Computed values

rhombohedral Ba₄AgAu₂Bi (R3m), 25% unlike-species pairs, R3m ordering
functional: GAM
density of states within about 0.4 eV of the Fermi level: 0.638 states/eV per atom

rhombohedral Zr₅Se₈ (R-3m)
functional: GFN1-xTB (tight binding)
density of states within about 0.4 eV of the Fermi level: 2.523 states/eV per atom

Y6Cu6InGe2 (C2/m), at 5 GPa
functional: DFT (PBEsol)
density of states within about 0.4 eV of the Fermi level: 0.633 states/eV per atom

MnCu4In (F-43m), spins tetrahedral
functional: DFT (PBEsol)
density of states within about 0.4 eV of the Fermi level: 0.467 states/eV per atom
largest spin moment on one atom: 3.800 μB
lab value: MnCu4In (P63mc): ordered moment = 4.5 μB (for Mn, at 22 K, by neutron diffraction)